Formula; Space group; System; Functional; Remark; Result; expt.
HfZr2TiO8; P2; at 1.5 GPa; GGA-PBEsol; -; "unit-cell edge length a 5.551 angstrom; unit cell dimension b 5.560 angstrom; unit-cell edge length c 5.851 angstrom; calculated density 5.595 g/cm³; mean NN distance 1.997 angstrom; shortest bond length from O to its first coordination sphere 1.947 angstrom"; -
ordered InSe₀.₇₅S₀.₂₅; Cm, No. 8; -; LDA; -; orientationally averaged effective hole mass (harmonic average) 0.118 mₑ; -
IrNi₇Ge₂Si₆; Pm, No. 6; under biaxial strain of +3% in the (001) plane; GGA-PBE; -; "unit-cell edge length a 5.437 angstrom; unit cell dimension b 3.499 angstrom; unit-cell edge length c 11.18 angstrom; calculated density 7.158 g/cm³; mean NN distance 2.336 angstrom; shortest bond length from Ni to its first coordination sphere 2.287 angstrom"; -
VFeC; P3m1, No. 156; ε = +1.6% along [0001], all other strain components zero; r²SCAN; -; total magnetic moment per atom 0.64 μB/atom; -
α-gallium nitride; -; under biaxial strain of +2.4% in the (101̄0) plane, other dimensions fixed; GGA-PBEsol; -; calculated band gap E_g 1.25 eV; unstrained GaN (P63mc): band gap = 3.5 eV (bulk)
CdI2-type magnesium bromide; -; under biaxial strain of +1% in the (0001) plane; LDA; -; lowest optical-branch frequency at the BZ center (negative for an imaginary mode) 97.19 cm⁻¹; -
MnFe₃Pd₄; I4/mmm, No. 139; -; GGA-PBE; -; total magnetic moment per atom 1.75 μB/atom; -
zirconium silicate; P4̄m2, No. 115; -; GGA-PBEsol; -; volume per atom 10.0 A^3/atom; ZrSiO4 (I41/amd): volume = 10.93 Å³/atom (diffraction)
alpha-tin; Fd3̄m, No. 227; -; r²SCAN; -; volume per atom 35.4 A^3/atom; volume = 34.19 Å³/atom (diffraction)
BaCaZr₂O₆; Cmmm, No. 65; -; MACE-MPA-0 (machine-learned potential); -; volume per atom 14.7 A^3/atom; -
Fe₃AlH; Pm3̄m, No. 221; FM spin arrangement; GGA-PBE; doubtful: it includes the strain energy of another functional's geometry; heat of formation -0.15 eV/atom; -
HfZr2MoO8; Pmm2; -; GGA-PBE; -; "orientationally averaged effective hole mass (harmonic average) 2.019 mₑ; largest on-site spin moment 1.716 μ_B"; -
orthorhombic tridymite (silica); C222₁, No. 20; under uniaxial strain of +3% in the [010] direction; non-SCC DFTB (tight binding); -; "E_strain 3.285 meV/atom; σ_uniaxial (tensile > 0) 2.731 GPa"; -
Ni₇Au; P4/mmm, No. 123; under biaxial strain of -4.5% in the (001) plane; GGA-PBE; -; strain perpendicular to the (001) plane 5.671 %; -
LaHg₂; P6/mmm, No. 191; under biaxial strain of -1% in the (0001) plane; r2SCAN+SOC; -; "electronic density of states near the Fermi level (within about 0.2 eV) 0.744 states/eV per atom; average Fermi velocity 4.774 10⁵ m/s"; -
γ-germanium nitride; Fd3̄m, No. 227; -; r2SCAN+D3(BJ); -; "⟨ε_∞⟩ 6.356; n_∞ (orientational average) 2.521; n_e − n_o 0.000"; refractive index = 2.4 (Brillouin scattering combined with laser ultrasonics)
lead zirconate; Amm2, No. 38; under uniaxial strain of -1% in the [010] direction; r²SCAN; -; calculated band gap E_g 3.12 eV; -
face-centered cubic nickel; -; under biaxial strain of -0.5% in the (111) plane; GGA-PBEsol; -; total magnetic moment per atom 0.61 μB/atom; unstrained Ni (Fm-3m): saturation moment per atom = 0.606 μB (at absolute zero)
In₂GaAlP₄; P3m1, No. 156; P3m1 ordering, 10% unlike pairs; LDA; doubtful: it includes the strain energy of another functional's geometry; configurational energy relative to the ordered P3m1 structure containing 20% unlike pairs -0.005 meV/atom; -
ordered CdSe₀.₂₅S₀.₇₅; Pm3̄m, No. 221; -; GGA-PBE; -; volume per atom 21.6 A^3/atom; -
Nb7Ni6; R-3m; -; GGA-PBEsol; -; volume per atom 14.0 A^3/atom; -
ordered Sn₀.₂Si₀.₈C; R3m, No. 160; under biaxial strain of +4.5% in the (0001) plane; GGA-PBEsol; -; calculated E_g (direct) 2.294 eV; -
GaAs; P63/mmc; -; r²SCAN; -; volume per atom 19.2 A^3/atom; GaAs (F-43m): volume = 22.59 Å³/atom (diffraction)
Hg5ZnSSe5; Pm; -; GGA-PBE; -; volume per atom 28.8 A^3/atom; -